Simulation summary

crystal	symmetry	case	theory	remark	result	experiment
Cd3Hg3Se5Te	P3m1	-0.5% biaxial strain in the (10-10) plane	PET-OMat-S (machine-learned potential)	-	volume per atom 31 A^3/atom	-
rhombohedral ThOHI	#166	-	RS-DDH	-	computed direct band gap 4.650 eV	-
Cs2MoOBr5	I4mm	-	PBEsol	-	enthalpy of formation -1.5 eV per atom	-
monoclinic Rb2LaBiSe4	#10	-	PBEsol	-	θ_D from the mean sound velocity 197.5 K	-
LiNiAl2	Fm-3m	-	r2SCAN+rVV10	-	computed bandgap 0.0 eV	-
orthorhombic TeO2 (tellurium(IV) oxide)	#43	10 GPa	PBEsol	without LO-TO splitting	highest optical phonon frequency at Γ 698 cm^-1	TeO2 (alpha-TeO2 tetragonal, P41212) at ambient pressure: highest zone-centre phonon = 784 cm⁻¹ (single crystal, polarized Raman)
hexagonal BeZn2STe2	#186	+3% equibiaxial strain in (11-20), other strain components zero	PBEsol	without LO-TO splitting	highest optical phonon frequency at Γ 541 cm^-1	-
ZnPd2Si2	C2/m	-	r2SCAN+SOC	-	density of states N(E) averaged over approximately E_F ± 0.4 eV 0.286 states/eV per atom	-
orthorhombic Ga3Al2AsSb4	#44	-	PET-OMat-S (machine-learned potential)	-	G_H 29.80 GPa; Young's modulus E in the Hill approximation 74.14 GPa; ν_VRH 0.244; empirically estimated Vickers hardness 4.499 GPa; longitudinal acoustic velocity (polycrystalline average) 4.298 km/s; transverse wave speed c_T in a polycrystalline solid 2.501 km/s	-
cubic Sr3BiO	#221	-	HSEsol	-	density of states N(E) averaged over approximately E_F ± 0.2 eV 0.470 states/eV per atom	-
hexagonal KGaGe	#194	-	BEEF-vdW	-	enthalpy of formation -0.2 eV per atom	-
Ni4MnGe3	Im-3m	-	mBEEF	not the ground state	net magnetization 0.6 μB/atom	-